wurtzite ZnTe, -0.75% (10-10) biaxial strain by PBEsol (remark: without LO-TO splitting) -> ω_max(Γ) 185 cm^-1; vs expt.: unstrained ZnTe (zinc blende, F-43m): highest zone-centre phonon 177 cm⁻¹ (single crystal, 300 K, off-resonance Raman)
Ca2AuO2Br (space group R-3m), -1.5% biaxial strain in the (0001) plane by PBEsol (remark: without LO-TO splitting) -> ω_max(Γ) 603 cm^-1
SnCGeSi5 (space group #25) by GFN1-xTB (tight binding) (remark: without LO-TO splitting) -> ω_max(Γ) 600 cm^-1
zinc mercury tungsten oxide Zn3HgW2O8 (space group #1) by r2SCAN (remark: without LO-TO splitting) -> ω_max(Γ) 907 cm^-1
Ca4AsSbO (space group #107), +1.6% (100) biaxial strain by LDA (remark: without LO-TO splitting) -> ω_max(Γ) 414 cm^-1
Sc2NiSb (space group Amm2), on the lattice of Sc2NiAs by r2SCAN (remark: without LO-TO splitting) -> ω_max(Γ) 309 cm^-1
Ag2CdSnS2Se2 (space group #42) by PBEsol (remark: without LO-TO splitting) -> ω_max(Γ) 308 cm^-1
B2 CoGa (space group #221) by HISS (remark: without LO-TO splitting) -> ω_max(Γ) 250 cm^-1